| Formula | Symmetry | Case | Theory | Remark | net magnetic moment μ [μB/atom] | experimental value |
|---|---|---|---|---|---|---|
| NiNb2O6 | C2/m, No. 12 | - | HSE | - | 0.22 | - |
| MnNiO2 | Cmmm, No. 65 | at 12 GPa | r²SCAN | - | 1.22 | - |
| MgVCl6 | R-3, No. 148 | - | r²SCAN | - | 0.12 | - |
| MnFe2Ga3 | Cmmm, No. 65 | - | PBEsol+SOC | - | 0.00 | - |
| Cd3Mn3Se4Te2 | P3m1, No. 156 | - | r2SCAN+rVV10 | not the ground state | 1.25 | - |
| MgVO2 | C2/m | +2% uniaxial strain along [100], other dimensions held | r²SCAN | - | 0.00 | - |
| NiGa2S4 | C2/m, No. 12 | uniaxial strain ∥ [010]: -1.5% | OFR2 | - | 0.00 | - |
| Co2FeSn | P4/mmm, No. 123 | - | r2SCAN+SOC | - | 1.47 | Co2FeSn (Fm-3m): saturation moment per atom 1.295 μB (film, 5 K, magnetometry) |
| NbTiFe | Imma, No. 74 | - | r2SCAN+SOC | doubtful | 0.37 | - |
| Na2NiO2 | P-3m1, No. 164 | - | PBEsol+U | - | 0.38 | - |
| Sr3Fe2PbO9 | P-3m1, No. 164 | - | DFT-LDA | - | 0.43 | - |
| Fe2Pd2Al | R-3m, No. 166 | - | DFT-LDA | - | 1.10 | - |
| Heusler TiCo2Al | - | - | GGA-PBEsol | - | 0.24 | saturation moment per atom 0.1875 μB (5 K, SQUID magnetometry) |
| CuCrO2 | Cmcm | - | GGA-PBEsol | - | 0.00 | - |
| GdNbO4 | I41/amd, No. 141 | - | GGA-PBEsol | - | 1.17 | - |
| VMn2Cd | Cmmm, No. 65 | - | r2SCAN+rVV10 | doubtful | 1.23 | - |